Computed values

- Ba2Mn2OSe2F2 in I4/mmm, no spin: DFT (PBEsol) (remark: doubtful) c 19.19 Å; vs experimental value: Ba2Mn2OSe2F2 (I4/mmm): a = 4.276, c = 19.592 Å (powder, 295 K, X-ray Rietveld refinement)
- tetragonal MgMnBi<sub>2</sub> intermetallic in P4/nmm, tetragonal: MACE-MPA-0 (machine-learned potential) (remark: doubtful: it relaxed to a cell whose proportions differ from the given one's by over 8%) formation energy 0.10 eV per atom
- Ta2Si4C5Ge in P3m1: rev-vdW-DF2 density of states within about 0.4 eV of the Fermi energy 0.283 states/eV per atom
- orthorhombic yttrium hafnium zirconium oxide (Y<sub>4</sub>HfZrO<sub>10</sub>) in Amm2, orthorhombic: SevenNet-0 (machine-learned potential) (remark: without LO-TO splitting) highest phonon wavenumber at q = 0 (without LO–TO splitting) 691 1/cm
- ScCu2 in I4/mmm: DFT (PBEsol) volume 14.6 A^3/atom
- hcp copper: vdW-DF (remark: without LO-TO splitting) highest phonon wavenumber at q = 0 (without LO–TO splitting) 229 1/cm
- tetragonal lutetium copper sulfide (Lu<sub>2</sub>CuS<sub>4</sub>) in I4/mmm, tetragonal: DFT (PBEsol) formation energy -1.24 eV per atom
- orthorhombic lead ruthenium oxide (PbRu<sub>3</sub>O<sub>8</sub>) in Cmmm, orthorhombic, -0.5% biaxial strain in the (001) plane: GFN1-xTB (tight binding) volume 11.5 A^3/atom